Calculated properties

cubic RbMnF3 by PBEsol (remark: not the ground state) -> maximum local spin moment 4.463 μ_B, isotropic shear modulus μ (Hill approximation) 39.70 GPa, modulus of elasticity (Hill average) 103.2 GPa, second-order elastic constant C11 144.4 GPa, second-order elastic constant C12 56.68 GPa, second-order elastic constant C44 37.14 GPa; vs expt.: shear modulus 34 GPa (cubic perovskite), C11 117.4 GPa (single crystal, 300 K, sound velocity), C12 42.2 GPa (single crystal, 300 K, sound velocity), C44 31.93 GPa (300 K, continuous-wave ultrasonic transmission)
ordered NbAs0.25P0.75 (space group C2) by r²SCAN -> formation energy -1.02 eV per atom
rhombohedral Al4C3, (11-20)-oriented surface, 5.0-Å-thick slab by HSE06 -> calculated bandgap energy 0.89 eV; vs expt.: bulk Al4C3 (R-3m): band gap 2.3 eV (single crystal, optical absorption)
BiSb3Se2Te4, V_Se^{×} defect (next to 2 Bi and 4 Sb) in a sheet, 20-site supercell by PBE0@PBE (remark: doubtful) -> calculated largest eigenvalue gap in the neighborhood of the Fermi level 1.004 eV
Ga2SiTe (space group P3m1), (11-20)-oriented surface, 8.3-Å-thick slab by HSE06+D3(BJ) -> ionisation energy 5.20 eV
Ba2FeNbO6 (space group P4/mmm) by r²SCAN (remark: not the ground state) -> formation energy -2.86 eV per atom
Li4BaP2 (space group I4_1/amd), (110)-oriented surface, 6.6-Å-thick slab by PBEsol -> mean nearest-neighbor separation 2.553 angstrom, film thickness (nucleus to nucleus) 5.565 angstrom, shortest interatomic contact 2.388 angstrom
Ni2InSn (space group Fm-3m), (110)-oriented surface, 6.7-Å-thick slab by PBE -> average DOS within approximately ±0.2 eV of the Fermi level 0.591 states/eV per atom